Calculated properties

* Co3PtNi2 [P2/m, no. 10]: DFT-HSE06 DOS within ~0.2 eV of E_F 0.290 states/eV per atom, spin polarisation in the vicinity of the Fermi level -28.28 %, maximum spin magnetic moment on a single atom 2.235 μB
* Mg4SSeTe2 [C2/m, no. 12]: AM05 heat of formation -1.06 eV atom⁻¹
* Rb3CrTe4 [I-43m, no. 217], -0.5% biaxial strain in the (001) plane: DFT-HSE06 calculated bandgap 0.00 eV
* Ag2Ga2SSe3 [P1, no. 1], P1 order with 50% unlike pairs: DFT-PBEsol atomic volume 23.2 Å³/atom
* C6H2Cl2O4 [P21/c, no. 14], -2% biaxial strain in the (001) plane: r2SCAN+D3(BJ) atomic volume 12.0 Å³/atom; vs measured: unstrained C6H2Cl2O4 (P21/c): volume 12.31 Å³/atom (100 K, diffraction)
* rhombohedral double perovskite Ba2BiTaO6, at 6 GPa: DFT-HSE06 atomic volume 15.1 Å³/atom
* cubic perovskite barium nickel trioxide, on the lattice of SrNiO3: PBEsol+DMFT calculated bandgap 0.00 eV
* Y5ScGa2O2 [Amm2, no. 38], +3% shear strain between [010] and [100]: DFT-r2SCAN calculated bandgap 0.00 eV
* MnSnSe4 [P2/m], spins up-up-down-down: r2SCAN+rVV10 magnetic moment per atom 0.00 μB per atom
* H6VO3F3 [R3m, no. 160]: AM05 maximum spin magnetic moment on a single atom 1.503 μB
* TiWRu2Si4 [P2/m, no. 10]: DFT-r2SCAN atomic volume 14.0 Å³/atom
* stannite Cu2CdGeTe4: DFT-HSE06 calculated bandgap 0.67 eV
* Hf2Sn3S4Se6 [P3m1, no. 156], +1.5% biaxial strain in the (0001) plane: B3LYP calculated minimum direct band gap 2.215 eV
* RuFeZn4 [Pmmm, no. 47]: DFT-PBEsol (remark: doubtful) magnetocrystalline anisotropy per atom (positive favours an easy axis over an easy plane) -0.124 meV/atom, E_MCA/V (easy axis positive) -1.525 MJ/m³
* Cd2Zn3S2Te3 [R3m], -1% biaxial strain in the (0001) plane: DFT-PBEsol atomic volume 26.3 Å³/atom
* Ta4Ru2NiAl9 [P4mm, no. 99], -4.5% biaxial strain in the (001) plane, other dimensions held: DFT (LDA) calculated bandgap 0.00 eV